At the HSE level, the cesium tin lead selenide Cs2SnPbSe6 [P1] (ε_biax = -1% in the (001) plane) (remark: doubtful: it relaxed to a cell whose proportions differ from the given one's by over 8%) shows a theoretical band gap of 1.4 eV.

At the SevenNet-0 (machine-learned potential) level, NbC [P-6m2] (-1.6% uniaxial strain along [0001]) shows a volume of 12 Å³ per atom. Experimentally, unstrained NbC (Fm-3m) has a volume of 11.16 Å³/atom (diffraction).

At the GGA-PBEsol level, Al2Co2HfIr2Re [P-4m2] shows a density of 13.89 g/cm³, a mean distance to the nearest neighbour of 2.609 Å, a lattice constant a of 3.957 Å, a lattice constant c of 7.031 Å and a mean distance from the Re site to its 8 nearest neighbours of 2.583 Å.

According to DFT-LDA, the lead zirconium nitride PbZrN2 [R-3m] (remark: doubtful: the gap is so narrow that the bands may be inverted) has an electron effective mass of 1.37 electron masses.

At the r²SCAN+rVV10 level, the aluminum bismuth selenide Al2Bi2Se5 [P-3m1] shows a formation energy of -0.5 eV per atom.

At the vdW-DF-cx level, Zr4Ag [C2/m] shows a density of states within about 0.2 eV of the Fermi level of 1.108 states/eV per atom.

At the r²SCAN level, SrCaIrAuIn4 [P1] (+2% biaxial strain in the (001) plane, other dimensions held) shows a density of states within about 0.4 eV of the Fermi level of 0.447 states/eV per atom, an energy relative to the unstrained cell of 8.079 meV/atom and a mean in-plane stress, positive in tension of 2.567 GPa.

According to rigid-ion Morse (force field), Ruddlesden-Popper distrontium titanate [I4/mmm] (ε_biax = +1% in the (001) plane) has an energy relative to the unstrained cell of 1.594 meV/atom and a mean in-plane stress, positive in tension of 1.802 GPa.

According to QSGW, the sodium scandium sulfide NaScS2 [R-3m] (-3% uniaxial deformation along [11-20]) has a theoretical band gap of 3.6 eV.

According to PBEsol+SOC, the iron cobalt germanide Fe2Co3Ge [C2/m] has a magnetic moment of 1.5 μB per atom.

At the GGA-PBEsol level, the francium cesium manganese fluoride FrCsMnF5 [Pmmm] (cell parameters taken from FrRbMnF5) shows a theoretical band gap of 1.1 eV.

According to HSE06+D3(BJ), Pt2S2Se4Ti [P3m1] (P = 0.5 GPa) has a volume of 19 Å³ per atom.

At the PBEsol+DMFT level, intermetallic Fe3Pd5 [P4/mmm] (-2.4% uniaxial deformation along [100]) shows a largest lasting moment of a d shell in the paramagnet of 2.805 μB and a largest instantaneous moment of a d shell of 2.955 μB.

According to HISS+SOC, intermetallic Ir5Ni3 [I-4m2] has a theoretical band gap of 0.0 eV.

At the Stillinger-Weber (force field) level, wurtzite zinc monosulfide [P63mc] (ε_biax = -1.5% in the (11-20) plane) shows an energy relative to the unstrained cell of 2.942 meV/atom and a mean in-plane stress, positive in tension of -1.693 GPa.

According to DFT-LDA, the chromium iron gallium nitride Cr2FeGaN [P4/mmm] (ε_biax = +2.4% in the (001) plane) has a volume of 11 Å³ per atom.